Simulation summary

When a (100)-oriented slab of LaZnSbO (slab thickness of about 8 Å, surface indexed in the ordered cell) is calculated with HSE, the calculated VBM–CBM gap is 1.23 eV. We ran HSE06@PBE on θ-Al₂O₃(100) surface (space group C2/m) (t_film = 11.6 Å) and found that its calculated VBM–CBM gap is 6.09 eV. In experiments on bulk Al2O3 (θ, C2/m), the band gap is 7.4 eV. When a 2D sheet of TiSSe (space group P3m1) (N = 3 layers) is calculated with DFT-LDA, the DOS near E_F (about ±0.2 eV) is 0.246 states/eV per atom. When In₂Ga₂AlAs₅ (space group Cm) is calculated with SevenNet-l3i5 (machine-learned potential), the ΔH_f is -0.33 eV per atom. When InGaAl₂N₄ (space group Cm) is calculated with PBE0@PBE, the calculated VBM–CBM gap is 3.58 eV. When a neutral vacant Ge site (site 3 of 3) in SnSi₃CGe₃ (space group R3m) (relative to the pure elements, supercell of 32 atoms) is calculated with PET-OMat-S (machine-learned potential), the defect formation energy is 3.01 eV. We ran GGA-PBEsol on In₂AlAs₃ (space group Cm) and found that its calculated VBM–CBM gap is 0.29 eV. We ran PBE+D4 on AgAsO3 (space group C2/c) (remark: doubtful: it includes the strain energy of another functional's geometry) and found that its ΔH_f is -0.71 eV per atom. When Sn₃CSi₁₂ (space group P3m1) is calculated with MACE-MPA-0 (machine-learned potential), the single-crystal elastic constant C44 is 29.78 GPa, the ω_max(Γ) of the simulation cell is 496.7 1/cm and the formation energy referenced to the P3m1 phases of SnSi₃ and CSi₃ is 7.446 meV/atom. When the (100) surface of Si2CGe (space group Pmn21) (8.5 Å film) is calculated with GGA-PBEsol, the γ_surf is 1.20 J/m². We ran GGA-PBEsol on ordered GaAs₀.₄Sb₀.₆(100) surface (space group Imm2) (t_film = 6.3 Å) and found that its EA is 4.72 eV. We ran DFT-LDA on a 2D sheet of rhombohedral GeSe (1L) (remark: doubtful) and found that its ionization potential (IP) is 6.01 eV. Experimentally, GeSe (orthorhombic (GeS-type, Pnma)) has an ionisation energy of 5.47 eV (photoemission). We ran PET-OMat-S (machine-learned potential) on MgScB₄ (space group Immm) and found that its isotropic shear modulus μ (Hill approximation) is 165.4 GPa, its Hill-averaged Young's modulus is 371.6 GPa, its ω_max(Γ) of the simulation cell is 782.0 1/cm, its formation energy referenced to the P6/mmm phases of MgB₂ and ScB₂ is 9.824 meV/atom, its Hill-averaged Poisson ratio is 0.123 and its longitudinal acoustic velocity (polycrystalline average) is 11.03 km/s. When WSSe (space group P-3m1) is calculated with MACE-MPA-0+D3(BJ) (machine-learned potential), the average volume per atom is 18.9 Å³ per atom. We ran MACE-MPA-0+D3(BJ) (machine-learned potential) on a substitutional Sn impurity at the In site (next to 1 As and 3 P) in In₂Ga₄P₅As (space group P1) (1/4 substitution) and found that its energy of substitution is 0.38 eV. When a 2D sheet of WS₂ is calculated with vdW-DF-cx, the EA is 3.97 eV. We ran rSCAN on the (10-10) surface of AgCl (space group P63mc) (7.3 Å film) and found that its ionization potential (IP) is 6.47 eV. In experiments on AgCl (Fm-3m), the ionisation energy is 6 eV (photoemission threshold). We ran GGA-PBEsol on ordered CrAs₀.₅Sb₀.₅(100) surface (space group Pmn2₁) (t_film = 3.6 Å) and found that its avg. NN distance r_NN is 2.459 Å, its distance between the top and bottom atomic planes of the slab is 3.006 Å and its shortest interatomic distance is 2.400 Å. When ZrV₂N₃(10-10) surface (space group P-3m1) (t_film = 10.5 Å) is calculated with PET-MAD-S 1.6 (machine-learned potential), the γ_surf is 2.14 J/m². We ran GGA-PBEsol on a substitutional Ag impurity at the Mn site in LiNbO3-type MnTiO₃ (1/8 substitution) and found that its net spin magnetisation per cell is 4 μ_B and its highest spin magnetic moment among all atomic sites is 3.778 μ_B. When In₂AlGaN₄ (space group Pm) is calculated with DFT-LDA, the D_calc is 6.241 g/cm^3, the avg. NN distance r_NN is 1.951 Å, the cell length a is 5.315 Å, the b lattice parameter is 3.293 Å, the c-axis length is 5.813 Å and the β (conventional cell) is 90.23 degrees. We ran GGA-PBEsol on La₂GaAl₂As (space group Imm2) and found that its cell length a is 4.329 Å, its b lattice parameter is 4.342 Å, its c-axis length is 14.70 Å, its D_calc is 5.727 g/cm^3, its avg. NN distance r_NN is 2.722 Å and its shortest interatomic distance is 2.443 Å. When BaAu₂PbO₄(010) surface (space group C2/m) (t_film = 5.7 Å) is calculated with GGA-PBE, the γ_surf is 0.33 J/m². We ran GGA-PBEsol on Fe₄CoPt₅ (space group P4/mmm) and found that its average volume per atom is 13.3 Å³ per atom. We ran r²SCAN on a neutral vacant Hf site in ordered Hf₀.₅Ti₀.₅O₂ (space group Pmc2₁) (supercell size: 24 atoms) and found that its average outward movement of the atoms coordinating the defect site is -0.349 Å and its maximum host-atom displacement is 2.904 Å. When wurtzite GaSb(11-20) surface (space group P6₃mc) (t_film = 12.8 Å) is calculated with DFT-LDA, the ionization potential (IP) is 4.79 eV. As measured, GaSb (F-43m) has an ionisation energy of 4.71 eV (photothreshold). When a neutral vacant Si site in SrSiN₂ (space group P2₁/c) (supercell size: 32 atoms) is calculated with GGA-PBEsol, the average outward movement of the atoms coordinating the defect site is 0.249 Å and the maximum host-atom displacement is 0.548 Å. We ran RPBE on the (110) surface of Li3In (space group Fm-3m) (9.4 Å film) (remark: doubtful: it includes the strain energy of another functional's geometry) and found that its γ_surf is 0.58 J/m². We ran DFT-LDA on clinoenstatite-type MgGeO₃(001) surface (t_film = 10.3 Å) and found that its ionization potential (IP) is 6.97 eV. When K substituting for Ba in BaSrZrGeO6 (space group F-43m) (1 in 4) is calculated with DFT-LDA (remark: doubtful: it includes the strain energy of another functional's geometry), the energy of substitution is 4.25 eV. When AlInO₃(11-20) surface (space group R3c) (t_film = 5.2 Å) is calculated with GGA-PBE, the calculated VBM–CBM gap is 1.49 eV. When a neutral Fe vacancy (6-fold site) in Mo3Fe3N (space group Fd-3m) (28-atom cell) is calculated with GGA-PBE (remark: not the ground state), the average outward movement of the atoms coordinating the defect site is -0.129 Å and the maximum host-atom displacement is 0.160 Å.